First-principles data

Nb3Ru (Fm-3m)
functional: r2SCAN
density of states within about 0.2 eV of the Fermi level: 0.560 states/eV per atom
mean Fermi velocity: 5.475 10⁵ m/s

Ge5SnS4Se2 (P-3m1)
functional: PET-OMAD-S (machine-learned potential)
lowest optical phonon at the zone centre (negative if imaginary): -77.47 cm⁻¹

RuCoAl (Cmcm), +1.6% isotropic strain within the (001) plane
functional: HSE12
calculated band gap: 0.0 eV

Au6MgAl (Fm-3m)
functional: r2SCAN+D3(BJ)-ATM+SOC
density of states within about 0.2 eV of the Fermi level: 0.292 states/eV per atom

Ge3Si (Pmma)
functional: HSE06
lowest optical phonon at the zone centre (negative if imaginary): 76.17 cm⁻¹

Si-III, +1% isotropic strain within the (110) plane
functional: r2SCAN
volume: 19 Å³/atom
observed: unstrained Si (Ia-3): volume = 18.26 Å³/atom (diffraction)

LaCu2P2 (P-3m1)
functional: PBEsol
elastic constant C33: 196.5 GPa
elastic constant C44: 25.32 GPa
Drude plasma energy (mean over directions): 4.244 eV
Drude plasma energy (in the basal plane): 4.274 eV
Drude plasma energy (along c): 4.183 eV
resistivity times mean free path, ρλ (mean over directions): 13.23 10⁻¹⁶ Ω m²

Ta2Ge (I4/mmm)
functional: HSE06
formation energy: -0.3 eV/atom

LiRhSe2 (P-3m1)
functional: HSE06
calculated band gap: 1.3 eV

EuPtAgGe2 (I-4m2)
functional: r2SCAN
remark: not the ground state
transverse speed of sound in a polycrystal: 1.910 km/s
elastic Debye temperature: 235.3 K

TaNb4N5 (P-6m2)
functional: HSE06
remark: without LO-TO splitting
highest zone-center phonon: 653 cm-1

VMo3S2Se6 (P3m1)
functional: r2SCAN+D3(BJ)
largest spin moment on one atom: 1.061 μB